Computed values

compound  space group  system  method  remark  result  experiment
witherite (BaCO3)  Pnma, no. 62  -  PBE  -  V/N 15.8 A^3/atom  volume = 15.19 Å³/atom (diffraction)
orthorhombic GeS2  Fdd2, no. 43  r2SCAN+rVV10 optimized structure  RPA  -  formation energy -0.42 eV per atom  GeS2 (P21/c): formation enthalpy = -125 kJ/mol (at 298 K, by fluorine bomb calorimetry)
Cs2W3O9(TeO3)  P63  -  PBE  -  unit-cell edge length a 7.409 angstrom; cell parameter along the c axis 12.920 angstrom  a = 7.328, c = 12.408 Å (296 K, diffraction)
monoclinic CaCuP2O7  P2_1/c, no. 14  -  revPBE+D3  -  static ε_r 8.9  static permittivity = 7.33 (ceramic, at microwave frequency)
Bi7O5F11  C2  -  PBEsol  -  unit-cell edge length a 13.431 angstrom; b-axis length 5.556 angstrom; cell parameter along the c axis 9.166 angstrom  a = 13.524, b = 5.529, c = 9.189 Å (293 K, powder X-ray diffraction, on the paper's own axes)
NaCl-type KI  -  -  PBEsol  -  unit-cell edge length a 7.005 angstrom  a = 7.06 Å
MnWO4  P2/c  -  r2SCAN  the highest polar mode's  long-wavelength transverse optical (TO) phonon frequency 831 cm^-1  -
Ba2GdNbO6 double perovskite  I4/m, no. 87  -  LDA  -  formation energy -3.42 eV per atom  -
tetragonal zinc bromide (ZnBr2)  I4_1/acd, no. 142  -  HSE06  it relaxed far from the starting structure  unit-cell edge length a 12.669 angstrom; cell parameter along the c axis 21.363 angstrom  a = 11.434, c = 21.8 Å
Sc2Co  I4/mcm  -  r2SCAN  -  V/N 18.7 A^3/atom  volume = 19.04 Å³/atom (diffraction)
yttrium iron garnet (Y3Fe5O12)  -  -  r²SCAN+D3  -  G_iso 75.9 GPa; isotropic Young's modulus 198 GPa; isotropic Poisson ratio ν 0.304; C11 272 GPa; C12 116 GPa; C13 116 GPa  shear modulus = 78.1 GPa (garnet, 296 K, Hill average of single-crystal stiffnesses), Young's modulus = 200 GPa (microwave ferrite substrate), Poisson's ratio = 0.294 (garnet, cubic, 293 K, Hill average of single-crystal constants, ultrasonic pulse), C11 = 268 GPa (garnet, 298 K), C12 = 110.6 GPa (298 K, ultrasonic velocities)
BaMn2Sb2  I4/mmm  -  HSE06+D3  D3 may have made this false  calculated VBM–CBM gap 0.61 eV  band gap = 0.41 eV (tetragonal ThCr2Si2-type, four-probe electrical resistivity)
cubic Laves phase HfCo2  -  -  revTPSS  -  net spin moment 0.46 Bohr magnetons per atom  -
tetragonal thallium cadmium iodide (Tl4CdI6)  P4/mnc, no. 128  -  revPBE+D3  -  V/N 36.6 A^3/atom  volume = 37.12 Å³/atom (diffraction)
CaZnOS  P63mc  -  BEEF-vdW  -  unit-cell edge length a 3.791 angstrom; cell parameter along the c axis 11.577 angstrom  a = 3.757, c = 11.404 Å
HoN  Fm-3m  -  MS2  -  V/N 14.1 A^3/atom  volume = 14.47 Å³/atom (diffraction)